PET-OMAD-S (machine-learned potential) run on InSe (Pnnm, #58) finished: shear modulus (VRH average) = 17.58 GPa, Hill Young's modulus E_H = 44.15 GPa, Γ-point frequency of the computational cell's topmost phonon branch = 219.6 cm⁻¹, Voigt-Reuss-Hill Poisson ratio ν_VRH = 0.256, speed of sound (longitudinal, polycrystalline) = 2.920 km s⁻¹, shear sound speed (polycrystalline) = 1.672 km s⁻¹
r²SCAN+SOC run on Mg2La2Pd (I4/mmm, #139) finished: volume = 27.4 A^3/atom
r2SCAN meta-GGA run on ZnTiF6 (Fm-3m), +1.5% biaxial strain in the (001) plane finished: orientationally averaged electronic relative permittivity ε_r,∞ = 2.352, static refractive index n(0) averaged over directions = 1.534, signed birefringence (n_ε − n_ω) = -0.003
TM run on ZnY3N (Pm-3m, #221) finished: density of states N(E) averaged over approximately E_F ± 0.2 eV = 0.886 states/eV per atom
r²SCAN+D4 run on Ag2BiAsO6 (C2, #5) (remark: doubtful: it includes the strain energy of another functional's geometry) finished: mixing energy relative to AgAsO3 and AgBiO3 in the C2/m structure = 21.06 meV per atom
HISS run on Ti4V2C3 (P31m, #157) finished: calculated bandgap energy = 0.00 eV
SevenNet-0 (machine-learned potential) run on W2AlGaS8 (Cm, #8) finished: shear sound speed (polycrystalline) = 2.464 km s⁻¹, θ_D from the mean sound velocity = 301.8 K
DFT-LDA run on Zr6NiIn2 (P-62m, #189) finished: density of states N(E) averaged over approximately E_F ± 0.2 eV = 1.328 states/eV per atom
AM05 run on NiAl7 (C2/m, #12) finished: volume = 14.9 A^3/atom
HSE06 hybrid DFT run on ZnMnP (P4/nmm) (remark: doubtful: it relaxed to a cell whose proportions differ from the given one's by over 8%) finished: enthalpy of formation = -0.24 eV per atom
AM05 run on LiIrGa2 (Fm-3m, #225) finished: density of states N(E) averaged over approximately E_F ± 0.2 eV = 0.378 states/eV per atom, average electron speed at the Fermi level = 8.255 10⁵ m/s
N12 run on tetragonal InTe (I4/mcm, #140) finished: calculated bandgap energy = 0.00 eV [observed: band gap 0.4 eV (tetragonal TlSe-type, 77 K, scanning tunnelling spectroscopy)]
HSE06 hybrid DFT run on Zr2TiPt (P4/mmm), on the lattice of Zr2TiNi finished: density of states N(E) averaged over approximately E_F ± 0.2 eV = 0.650 states/eV per atom, average electron speed at the Fermi level = 4.008 10⁵ m/s
DFT (PBEsol) run on coesite (SiO2) (C2/c), +1.2% biaxial strain in the (100) plane finished: strain-induced change in total energy = 2.005 meV per atom, direction-averaged in-plane stress σ_ip (positive for tension) = 2.277 GPa
HSE06 hybrid DFT run on Sn8GeSi (I-4, #82) finished: density of states N(E) averaged over approximately E_F ± 0.2 eV = 0.009 states/eV per atom
DFT (PBEsol) run on MgTi2Sn (P4/mmm, #123) finished: enthalpy of formation = -0.21 eV per atom
DFT (PBEsol) run on InAl5P6 (P3m1, #156) finished: shear sound speed (polycrystalline) = 3.816 km s⁻¹, θ_D from the mean sound velocity = 457.6 K
evGW0@r²SCAN run on LiCaN (P42/mmc, #131) finished: calculated bandgap energy = 2.19 eV
HSE06 hybrid DFT run on CdIn5 (P4/mmm, #123) (remark: without LO-TO splitting) finished: maximum zone-center phonon frequency (no LO-TO splitting) = 110 cm⁻¹
DFT (PBEsol) run on YScV2O8 (I-4, #82), -1.5% biaxial strain parallel to (001) (remark: without LO-TO splitting) finished: maximum zone-center phonon frequency (no LO-TO splitting) = 840 cm⁻¹
r2SCAN meta-GGA run on Sn4PbGeSi2 (Cm, #8), +1.5% biaxial strain parallel to (001) finished: density of states N(E) averaged over approximately E_F ± 0.2 eV = 0.098 states/eV per atom, strain-induced change in total energy = 3.743 meV per atom, direction-averaged in-plane stress σ_ip (positive for tension) = 1.297 GPa
AM05 run on Ga5PAs4 (I-4m2, #119) finished: volume = 22.2 A^3/atom
r²SCAN+D3(BJ) run on W4Se3STe4 (Cm, #8) finished: crystal density = 9.023 g cm⁻³, average nearest-neighbor distance = 2.550 Å, lattice parameter along the a axis = 11.71 Å, cell parameter along the b axis = 6.789 Å, c-axis lattice parameter = 8.208 Å, lattice angle β of the conventional cell = 121.3 °
DFT (PBEsol) run on Ba4ZnCd (Cmmm, #65), -1.5% biaxial strain parallel to (001) finished: density of states N(E) averaged over approximately E_F ± 0.2 eV = 1.062 states/eV per atom, strain-induced change in total energy = 1.996 meV per atom, direction-averaged in-plane stress σ_ip (positive for tension) = -0.516 GPa